First-principles data

Calculations on a (11-20)-oriented surface of trigonal ordered Cd0.5Hg0.5S (space group #156) (d_slab = 6.2 Å) with HSE06 hybrid DFT yield an electron affinity of 3.86 eV. With HSE06@PBE, we obtain for a sheet of GeBiSbTe4 (space group P21/m) (1 layer) an electron affinity of 3.95 eV. With PBEsol+D3(BJ), we obtain for a (10-10)-oriented surface of aluminum nitride (d_slab = 13.5 Å) an electron affinity of 3.02 eV. Measurements on AlN (wurtzite, P63mc) find an electron affinity of 1.9 eV (298 K). With DFT (PBE), we obtain for the (11-20) surface of SiWN2 (space group P3m1) (4.3 Å film) an electron affinity of 4.13 eV. With r2SCAN meta-GGA, we obtain for a (11-20)-oriented surface of α-alane (aluminum hydride) (d_slab = 4.4 Å) an electron affinity of 3.16 eV. Calculations on a free-standing 2D crystal of rhombohedral BiSbTe3 (space group #160) (2 layers thick) with revPBE+D3 yield an electron affinity of 4.28 eV. Calculations on a sheet of 3R-MoS2 (space group R3m) (1 layer) with vdW-DF2 yield an electron affinity of 4.94 eV. When MoS2 (P63/mmc) is measured, the electron affinity is 4 eV. Calculations on a free-standing 2D crystal of tetragonal PbSnO2 (space group #99) (3 layers thick) with HSE06@PBE (remark: doubtful) yield an electron affinity of 1.62 eV. With HSE06 hybrid DFT, we obtain for a free-standing 2D crystal of hexagonal boron nitride (space group #187) (3 layers thick) an electron affinity of 0.85 eV. When BN (cubic, F-43m) is measured, the electron affinity is -0.3 eV. With TPSS, we obtain for a sheet of MgCl2 (space group Pmma) (1 layer) an electron affinity of 2.67 eV. Calculations on a (11-20)-oriented surface of rhombohedral SnPbSTe (space group #160) (d_slab = 4.4 Å) with HSEsol yield an electron affinity of 3.41 eV. Calculations on a sheet of ZrNCl (space group R-3m) (1 layer) with HSE06 hybrid DFT yield an electron affinity of 4.40 eV. Calculations on a (0 1 0)-oriented surface of orthorhombic TiGeO4 (space group #65) (d_slab = 6.4 Å) with DFT (PBEsol) yield an electron affinity of 6.06 eV. Calculations on a (1 0 0)-oriented surface of tetragonal BaSrHfZrO6 (space group #82) (d_slab = 8.8 Å) with revTPSS yield an electron affinity of 1.98 eV. Calculations on a (10-10)-oriented surface of low quartz (silica) (d_slab = 15.9 Å) with DFT (PBE) yield an electron affinity of 4.95 eV. Experimentally, SiO2 (phase not stated) has an electron affinity of 0.9 eV. With DFT-LDA, we obtain for a (1 0 0)-oriented surface of orthorhombic manganese selenite (space group #62) (d_slab = 9.0 Å) (remark: not the ground state) an electron affinity of 4.56 eV. Calculations on a (1 1 0)-oriented surface of orthorhombic ordered InTe0.5S0.5 (space group #31) (d_slab = 7.8 Å) with HSE06@PBE yield an electron affinity of 4.47 eV. With PBE0@PBE, we obtain for a (0 0 1)-oriented surface of rock-salt silver chloride (d_slab = 11.2 Å) an electron affinity of 3.83 eV. Experimentally, AgCl (Fm-3m) has an electron affinity of 3 eV. Calculations on the (0001) surface of α-quartz GeO2 (space group P3121) (5.7 Å film) with DFT (PBEsol) yield an electron affinity of 6.06 eV. With DFT (PBEsol), we obtain for a free-standing 2D crystal of monoclinic HfSnS4 (space group #12) (2 layers thick) an electron affinity of 6.19 eV. Calculations on the (001) surface of α-PbO2-type SnO2 (space group Pbcn) (10.5 Å film) with DFT (PBE) yield an electron affinity of 6.56 eV. When SnO2 (P42/mnm) is measured, the electron affinity is 4.8 eV. Calculations on a (10-10)-oriented surface of rhombohedral ordered Sc0.5Al0.5N (space group #166) (d_slab = 3.5 Å) with RPBE yield an electron affinity of 2.50 eV. Calculations on a (11-20) film of Cd2PCl (about 9 Å thick (on the ordered crystal's own axes), with Bi for the outermost P) with HSE06@PBE yield an electron affinity of 3.78 eV. With rSCAN, we obtain for a free-standing 2D crystal of orthorhombic germanium selenide (3 layers thick) an electron affinity of 3.68 eV. In the lab, GeSe (Pnma) shows an electron affinity of 4.27 eV (ionisation energy less the band gap).